Calculations on LaPd2Sb [R-3m] with HSE yield an E_f of -1.10 eV per atom. With HISS, we obtain for CaNiZnAl2 [I4mm] a cell volume per atom of 18.2 Å³ per atom. Calculations on Sc2GaS [C2/m] with MACE-MPA-0 (machine-learned potential) yield a highest zone-center phonon frequency of the computed cell of 311.0 cm^-1. With GGA-PBEsol, we obtain for Ti3TaNb2W3Al3 [Imm2] ((001) in-plane biaxial strain of +2%) a cell volume per atom of 16.3 Å³ per atom. Calculations on B3 MgTe (+2.4% [110] uniaxial strain, lateral dimensions fixed) with MACE-MPA-0 (machine-learned potential) yield an E(ε) − E(0) of 3.148 meV per atom and a σ (uniaxial, tension positive) of 1.190 GPa. Calculations on HfPtZn [Cmcm] with GGA-PBEsol yield an incompressibility of 174 GPa. With GGA-PBEsol, we obtain for Cd3ZnSTe3 [R3m] (-1.5% biaxial strain in the (11-20) plane) a min. optical phonon freq. at Γ (imag. as negative) of 22.89 cm^-1. In the lab, BaTiS3 (P63/mmc) shows a volume of 22.92 Å³/atom (diffraction). With HSE, we obtain for BaTiS3 [R-3c] a cell volume per atom of 22.1 Å³ per atom.